DFT results

GaAlSe3 [R-3, #148]; GGA-PBE; volume: 21.7 Å³/atom
TaWCo3Cu [R3m], -0.5% biaxial strain in the (0001) plane; EAM (force field); volume: 12.9 Å³/atom
ZrTiO4 [Cmmm], +0.5% biaxial strain in the (001) plane; PET-OMAD-S (machine-learned potential); volume: 11.6 Å³/atom
ordered Sc0.6Al0.4N [Immm, #71], -0.5% equibiaxial strain in (001); GGA-PBEsol; volume: 10.1 Å³/atom
InGaAl6N8 [Pm, #6]; PET-OMAD-S (machine-learned potential); volume: 11.2 Å³/atom
TiGeN2O [Cm, #8]; PET-MAD-S 1.6 (machine-learned potential); volume: 14.2 Å³/atom
TaVO5 [P2/m, #10], pressurized to 2.5 GPa; vdW-DF-cx; volume: 12.2 Å³/atom; vs experiment: TaVO5 (Pnma) at ambient pressure: volume 16.19 Å³/atom (diffraction)
FeNi2 [Fmmm, #69]; SevenNet-0 (machine-learned potential); volume: 10.7 Å³/atom
Fe4Ti2Mn2Ge7 [I4/mmm, #139]; GGA-PBE; volume: 14.1 Å³/atom
silica [I-4m2, #119], -1.5% equibiaxial strain in (100); PET-OMat-S+D3(BJ) (machine-learned potential); volume: 20.8 Å³/atom; vs experiment: unstrained SiO2 (P3121): volume 12.58 Å³/atom (diffraction)
ordered Ta0.5Nb0.5O2 [P21/c, #14], -1% equibiaxial strain in (010); r²SCAN; volume: 11.7 Å³/atom
La3Ti2CoO9 [P4/mmm, #123], pressurized to 16 GPa; PET-OMat-S (machine-learned potential); volume: 11.3 Å³/atom
TaCoNi2Al2 [Amm2]; MACE-MPA-0 (machine-learned potential) (remark: doubtful: it relaxed to a cell whose proportions differ from the given one's by over 8%); volume: 12.9 Å³/atom
magnesium bismuthide [Pn-3m, #224]; SevenNet-0 (machine-learned potential); volume: 32.3 Å³/atom
ordered Sn0.3Si0.7 [R3m, #160], uniaxial [11-20] strain of +1%; GGA-PBEsol; volume: 24.1 Å³/atom
NiMn2Se4 [Fd-3m, #227], uniaxial [001] strain of -1.5%; GGA-PBE (remark: doubtful); volume: 19.3 Å³/atom